Calculated properties

compound, symmetry, system, functional, remark, calculated energy gap [eV], observed
CsCl-type thallous bromide, "Pm-3m, #221", -, r2SCAN0, -, 3.53, band gap = 2.68 eV
ZnCs2Ge3Se8, "P2_12_12_1, #19", -, RPBE, it relaxed far from the starting structure, 1.51, band gap = 2.31 eV (orthorhombic)
neodymium ditelluride (NdTe2), "P4/nmm, #129", at the r2SCAN+rVV10 geometry, HSE06, 4f levels left out, 0.00, band gap = 0.48 eV
Pb2NbO8Se2Cl, "P2_1, #4", -, AM05, -, 2.43, Pb2NbO8Se2Cl (monoclinic): band gap = 3.67 eV
olivine-type Mg2GeSe4, -, -, HSEsol, -, 2.40, "band gap = 2.02 eV (orthorhombic, single crystal)"
mercury indium telluride HgIn2Te4, "I-42m, #121", at the r2SCAN+rVV10 geometry, mTASK, -, 1.66, "band gap = 0.9 eV (defect stannite, single crystal, 300 K, direct, E perpendicular to c, electroreflectance)"
cesium gadolinium mercury selenide CsGdHgSe3, "Cmcm, #63", -, rev-vdW-DF2, -, 1.27, "band gap = 2.54 eV (orthorhombic, single crystal, (010) face)"
γ-indium monoselenide, "R3m, #160", -, revTPSS, it relaxed far from the starting structure, 1.62, "band gap = 1.25 eV (γ, single crystal, 298 K, PL peak energy, exfoliated multilayer flake about 20 nm thick, photoluminescence)"